Computed values

## rhombohedral HgCdSSe (space group No. 160), substitutional Au on the Cd site, 1 in 7
PET-OMat-S+D3(BJ) (machine-learned potential) results
substitution energy: 1.93 eV

## rhombohedral Ca2Si3C (space group No. 155), neutral Ca vacancy (next to 4 C, 6 Ca and 10 Si), 24-atom cell, from the pure elements
r2SCAN meta-GGA results
remark: doubtful: it includes the strain energy of another functional's geometry
energy of formation: 1.58 eV

## rhombohedral GeSn2N4 (space group No. 160)
PET-OMat-S (machine-learned potential) results
elastic constant C44: 91.54 GPa
Γ-point frequency of the computational cell's topmost phonon branch: 754.0 cm^-1

## orthorhombic TiSiO4 (space group No. 65), substitutional Cl on the O site (next to 1 Si and 2 Ti), 1 in 16
WC results
remark: doubtful: it includes the strain energy of another functional's geometry
substitution energy: 4.31 eV

## B2NP (space group R3m), (11-20) surface, 5.8 Å film
r2SCAN meta-GGA results
surface energy per unit area: -0.07 J/m2

## hexagonal TiBaSi3O9 (space group No. 188), neutral Ti self-interstitial, 28-atom cell, from the pure elements
r2SCAN meta-GGA results
energy of formation: 3.13 eV

## cubic RuCaO3 (space group No. 221)
DFT (PBE) results
average volume per atom: 12.0 Å³/atom
experimental value: RuCaO3 (Pnma): volume 11.29 Å³/atom (diffraction)

## Sn4S5Se3 (space group Pm), Nb substituting for Sn (site 1 of 4), 12.5% Nb
PBE+D3(BJ) results
remark: doubtful: the moment doesn't fit the electron count, so bands are partly filled on this k-mesh
computed HOMO-LUMO energy gap ΔEHL: 0.000 eV

## low cristobalite (SiO2), (001) slab, 7.1 Å film
DFT (PBEsol) results
surface energy per unit area: 2.30 J/m2
experimental value: SiO2 (amorphous): mean surface energy 0.27 J/m² (surface enthalpy)

## rhombohedral ordered CdS0.5Se0.5 (11-20) (space group No. 160), 8.6 Å film
DFT (PBE) results
mean distance to the closest neighbouring atom: 2.547 Å
height difference between the highest and lowest nuclei in the film: 7.066 Å
shortest nearest-neighbor distance: 2.499 Å

## orthorhombic VAsO5 (space group No. 31), sheet, 1 layer
PBE+D3(BJ) results
electron affinity: 7.18 eV

## orthorhombic Ta2ZrC3 (010) (space group No. 59), 4.6 Å film
DFT (PBE) results
surface energy per unit area: 1.70 J/m2